First-principles data

Calculations on Be2SrN2 in I4/mcm, No. 140 with r²SCAN+rVV10 yield a magnetic moment of 0.00 μB per atom. With r²SCANh, we obtain for Ga31TcSb8As24 in R3m, No. 160 a calculated bandgap of 0.95 eV. When InS (Pnnm) is measured, the band gap is 1.9 eV (single crystal, 300 K, optical measurements). Calculations on orthorhombic InS in Pnnm with DFT-HSE06 yield a calculated bandgap of 1.52 eV. With DFT-r2SCAN, we obtain for Cu2FeSiSe4 in I-42m a heat of formation of -0.38 eV per atom. With DFT-r2SCAN, we obtain for Co3GaGe2 in P6/mmm a heat of formation of -0.12 eV per atom. Calculations on Tb2Ir2Hg in C2/c with DFT-r2SCAN (remark: 4f moments left out) yield a magnetic moment of 0.00 μB per atom. Calculations on ZnPrCsTe3 in Cmcm, No. 63 with r²SCAN+rVV10 yield a shear modulus G of 12 GPa and a Young's modulus E of 30 GPa. Calculations on Cd7Ag5La in Imm2, No. 44 with r²SCAN+rVV10 yield a compression modulus of 81 GPa.